Simulation summary

Compound; Symmetry; System; Theory; Remark; Result; experiment
Y2MnFeO6; Fm-3m; on the lattice of La2MnFeO6; r2SCAN; -; "N(E) within ~0.2 eV of E_F 0.295 states/eV per atom; spin polarization near the Fermi level -75.73 %; maximum site-projected spin moment 3.642 Bohr magnetons"; -
ordered HgS₀.₂₅Te₀.₇₅; No. 25; -; SevenNet-l3i5 (machine-learned potential); -; atomic volume 34.2 A^3/atom; -
La3Sn; Pm-3m; -; PBE; -; compression modulus 43 GPa; -
MgZn5O6; P31m; +1% biaxial strain in the (10-10) plane; PBE; -; "energy relative to the unstrained structure 1.319 meV per atom; direction-averaged in-plane stress σ_ip (positive for tension) 1.836 GPa"; -
NaCr3F10; Fdd2; -; PBE+U; -; magnetic moment per atom 0.21 μB/atom; -
RbMnVF₆; No. 74; -; PBE+U; -; ΔH_f -3.15 eV per atom; -
Ga₂NP; No. 115; -; LDA; -; lowest zone-center optical phonon frequency (negative if imaginary) 129.4 cm-1; -
PbCdH4; P4/mmm; at 6 GPa; PBE; -; volume strain ε_V -9.273 %; -
Ta2NbV3N6; P-6; +1% biaxial strain in the (0001) plane; vdW-DF-C09; doubtful: the average over energy may be far from the value at the Fermi level itself, and can even change the other way; N(E) within ~0.4 eV of E_F 0.239 states/eV per atom; -
WSiC₂; No. 122; (001) in-plane biaxial strain of +2%, no out-of-plane cell relaxation; r2SCAN; -; calculated band gap E_g 0.00 eV; -
InGaAlN₃; No. 8; -; SevenNet-0 (machine-learned potential); -; atomic volume 12.6 A^3/atom; -
ordered Sn₀.₅Ge₀.₅S₂; No. 156; -; HSE06; -; calculated E_g (direct) 1.779 eV; -
Ta2Nb2AsP3; C2; -2% uniaxial strain along [010]; PBEsol; -; "energy relative to the unstrained structure 4.711 meV per atom; uniaxial stress σ (positive in tension) -4.645 GPa"; -
Sn₃Pb₃Si₂; No. 156; -; PBEsol; -; N(E) within ~0.2 eV of E_F 0.232 states/eV per atom; -
BaLaInO₄ (barium lanthanum indate); No. 107; -; PBE0@PBE; -; calculated E_g (direct) 5.772 eV; -
La2PbSnS6; P21/c; -; PBEsol; -; N(E) within ~0.4 eV of E_F 0.214 states/eV per atom; -
SnSi3C2Ge2; P3m1; -; MACE-MPA-0 (machine-learned potential); without LO-TO splitting; highest phonon wavenumber at q = 0 (without LO–TO splitting) 737 cm-1; -
ordered Cd₀.₅Zn₀.₅Te; No. 115; -; PBE+U; -; calculated band gap E_g 0.85 eV; -
CuAgGeO3; Pmm2; -; MACE-MPA-0 (machine-learned potential); -; lowest zone-center optical phonon frequency (negative if imaginary) 36.09 cm-1; -
Ba2ZrTaO6; P4/mmm; -; AM05; -; N(E) within ~0.2 eV of E_F 0.188 states/eV per atom; -
ZnSnO2; P4/nmm; -; MACE-MPA-0 (machine-learned potential); -; atomic volume 17.2 A^3/atom; -
Ni₃Au₃Sn₂; No. 187; -; optB86b-vdW; -; N(E) within ~0.2 eV of E_F 0.580 states/eV per atom; -
ordered Hf₀.₁₂₅Zr₀.₈₇₅N; No. 12; -; r2SCAN; -; atomic volume 12.0 A^3/atom; -
NbN; Fm-3m; -; PBE; -; atomic volume 10.8 A^3/atom; volume = 10.50 Å³/atom (diffraction)
In₂Ga₃AlN₆; No. 156; -; PBEsol; -; "polycrystalline shear wave velocity 3.635 km s⁻¹; Debye temperature derived from elastic moduli 519.6 K"; -
Cd₄HfSnO₈; No. 10; at p = 2.5 GPa; r2SCAN; doubtful; hole effective mass m_h* harmonically averaged over directions 2.137 m₀; -
chalcopyrite copper indium telluride; -; (100) plane strained biaxially by -0.75%; SevenNet-l3i5 (machine-learned potential); -; "energy relative to the unstrained structure 0.520 meV per atom; direction-averaged in-plane stress σ_ip (positive for tension) -0.358 GPa"; -
HfZrTi2O8; C222; +1.5% uniaxial strain along [010]; mBJ; -; calculated band gap E_g 3.21 eV; -
ordered Hf₀.₅Zr₀.₅; No. 187; -; PBE; without LO-TO splitting; highest phonon wavenumber at q = 0 (without LO–TO splitting) 125 cm-1; -
GaAlO₃; No. 160; (11-20) plane strained biaxially by -1.6%; MACE-MPA-0 (machine-learned potential); -; "energy relative to the unstrained structure 4.977 meV per atom; direction-averaged in-plane stress σ_ip (positive for tension) -5.086 GPa"; -
Sn₆SSe₂Te₃; No. 12; -; PBEsol; -; ⟨d⟩ from the Sn site to its 6 NNs 3.044 Å; -
rutile germanium oxide; No. 136; -; rev-vdW-DF2; -; calculated band gap E_g 1.04 eV; band gap = 4.68 eV (rutile)